Computed values

Experiment gives RuP4 (P-1) a = 4.713 Å (diffraction, on the paper's own axes). We ran r2SCAN0 on β-RuP4 and found that its lattice parameter a is 4.700 Å, its b-axis length is 7.126 Å, its c is 7.495 Å, its angle between the b and c axes is 111.12 °, its unit cell parameter beta is 90.38 ° and its unit cell angle ∠(a, b) is 100.45 °.
Experiment gives ZrAu2 (I4/mmm) a = 3.544, c = 8.732 Å (MoSi2 type). When ZrAu2 (I4/mmm) is calculated with HSE06+D3, the lattice parameter a is 3.506 Å and the c is 8.689 Å.
When TlMnCl3 (Pm-3m) is measured, a = 5.004 Å (G0, cubic perovskite, 300 K). We ran r2SCAN+U+rVV10 on cubic perovskite TlMnCl3 (Pm-3m) and found that its lattice parameter a is 4.989 Å.
Experiment gives CrSi2 (P6222) a = 4.42, c = 6.35 Å (C40). We ran r2SCAN+D4 on C40 CrSi2 (P6222, hexagonal) and found that its lattice parameter a is 4.350 Å and its c is 6.295 Å.